r2SCAN meta-GGA run on Cu2CdSnO4 (C2/m), Zn on the Cu site, 25% Zn doping finished: calculated width of the largest electronic gap close to EF = 0.395 eV, calculated occupied-unoccupied gap = 0.000 eV
DFT-LDA run on Cs2HgF4 (I4/mmm), S on the F site (next to 1 Hg), (001) biaxial strain ε∥ = -1.5% (ordered-cell indexing), 1 of 20 sublattice sites finished: calculated width of the largest electronic gap close to EF = 1.836 eV, calculated occupied-unoccupied gap = 0.000 eV
HSE06 hybrid DFT run on ordered W0.75Mo0.25S2 (Pmm2), neutral S vacancy (site 1 of 4), 24-atom supercell finished: calculated width of the largest electronic gap close to EF = 0.968 eV, calculated occupied-unoccupied gap = 0.968 eV [experimental value: W0.75Mo0.25S2 (alloy, P63/mmc): band gap 2.27 eV (1 layer, 300 K, scanning tunnelling spectroscopy)]
HSE06@PBE run on ordered Sn0.5Ge2Si0.5N4 (C2/m) finished: calculated width of the largest electronic gap close to EF = 2.386 eV, calculated occupied-unoccupied gap = 2.386 eV
DFT (PBE) run on ScBiSb2Te6, sheet finished: calculated width of the largest electronic gap close to EF = 0.858 eV, calculated occupied-unoccupied gap = 0.858 eV
PBE0@PBE run on ordered AlAs0.75Sb0.25 (Pmm2) finished: calculated width of the largest electronic gap close to EF = 2.163 eV, calculated occupied-unoccupied gap = 2.163 eV
PBE0 run on Na3Bi (sodium bismuthide) (Fm-3m) finished: calculated width of the largest electronic gap close to EF = 0.996 eV, calculated occupied-unoccupied gap = 0.996 eV [experimental value: Na3Bi (6-layer polytype, P63/mmc): band gap 0.07 eV (film, 3 layers, 4.5 K, scanning tunnelling spectroscopy)]
PBE0@PBE run on NaBaSrO6Cl (F-43m), Li on the Na site, 1 in every 4 substituted (remark: doubtful) finished: calculated width of the largest electronic gap close to EF = 3.644 eV